Computed values

formula, symmetry, system, method, remark, result, experiment
vacancy-ordered double perovskite SnCs2Cl6, Fm-3m, +0.5% isotropic strain within the (001) plane, AM05, -, computed Eg^dir 2.478 eV, "unstrained SnCs2Cl6 (Fm-3m): optical gap = 4.53 eV (powder, diffuse reflectance)"
fcc Ag, -, +1.5% isotropic strain within the (001) plane, WC, -, "density of states within about 0.2 eV of the Fermi energy 0.265 states/eV per atom; mean magnitude of the group velocity on the Fermi surface 14.10 10⁵ m/s; free-carrier plasma energy averaged over all directions 9.181 eV; Drude ħω_p (ab-plane component) 9.190 eV; intraband plasma frequency ωp (E ∥ c) 9.163 eV; product of resistivity and electron mean free path, averaged over directions 8.370 10⁻¹⁶ Ω m²", "unstrained Ag (Fm-3m): plasma energy = 9 eV (approximate, Drude plasma energy), plasma energy = 9.2 eV (optical constants), plasma energy = 9.1 eV (300 K, infrared Drude fit)"
GaBAs2, P-4m2, -1.2% isotropic strain within the (001) plane, r2SCAN, -, cell parameter a 3.617 Å; lattice parameter c 5.402 Å; ρ 5.412 g/cc; average nearest-neighbor distance 2.204 Å; minimum first-shell coordination distance d_min of Ga 2.381 Å; longest Ga–X distance (X = first-shell neighbor) 2.381 Å, -
Pb2CaP2, P-3m1, -, PET-MAD-S 1.6 (machine-learned potential), without LO-TO splitting, maximum zone-center phonon frequency (no LO-TO splitting) 281 cm^-1, -